| Formula | Space group | Theory | Result | experiment |
|---|---|---|---|---|
| orthorhombic N₈P₂Sr₇ | No. 64 | r2SCAN | density 4.44 g/cm³; energy above competing phases 107 meV/atom; cohesive energy 4.33 eV/atom; states at Fermi level 0.15 per eV per atom | - |
| monoclinic LiO₂Y | - | PBE | volume 13 Å³ per atom | volume 12.87 Å³/atom (diffraction) |
| rhombohedral Ba₃Mg₂Sb₂Te₂ | No. 166 | r²SCAN+rVV10 | magnetic moment 0.0 μB per atom | - |
| monoclinic PdS₃Si | No. 12 | optB86b-vdW | density 3.70 g/cm³; energy above competing phases 11 meV/atom | - |
| monoclinic FeNaNiO₄ | No. 10 | r2SCAN | formation energy -1.4 eV per atom | - |
| monoclinic HfLuNbO₆ | No. 9 | r2SCAN | formation energy -3.5 eV per atom | - |
| orthorhombic AuNa₃O₂ | No. 72 | r2SCAN | formation energy -1.2 eV per atom | - |
| rhombohedral ClSTa | No. 160 | r²SCAN+rVV10 | density 7.17 g/cm³; energy above competing phases 43 meV/atom; cohesive energy 5.62 eV/atom | - |
| trigonal As₂Ge₃ | No. 164 | r2SCAN | magnetic moment 0.0 μB per atom | - |
| monoclinic Os₂Ta₄W₃ | No. 12 | PBE | volume 17 Å³ per atom | - |
| monoclinic ordered Na₀.₅Li₀.₅LuO₂ | No. 15 | HSE06 | theoretical least direct gap 5.72 eV; density 7.39 g/cm³; energy above competing phases 28 meV/atom | - |
| cubic AsAuCs₂ | No. 225 | PBE | density 5.22 g/cm³; energy above competing phases 534 meV/atom; cohesive energy 1.82 eV/atom; states at Fermi level 1.24 per eV per atom | - |